DFT results

| Crystal | Space group | Case | Functional | Result | measured |
|---|---|---|---|---|---|
| Sc4BiO5 | I-4m2, no. 119 | - | DFT-r2SCAN | atomic volume 15 Å³ per atom | - |
| Zn2InPSe2 | Imm2 | - | DFT-r2SCAN | r2SCAN-calculated ε_inf 7.60 | - |
| Ca3AlO | Pm-3m | (110) surface | DFT-PBEsol | γ_surf 0.9 J/m² | - |
| Ni2SiO4 | Fd-3m, no. 227 | - | DFT-r2SCAN | highest magnetic moment on any atom 1.65 μB; spontaneous magnetization 0.00 T; magnetic energy difference ΔE = E_other − EFM (lowest-energy other order) -4 meV per magnetic atom | Ni2SiO4 (Pnma): ordered moment 2.08 μB (for Ni, 2 K, neutron powder diffraction) |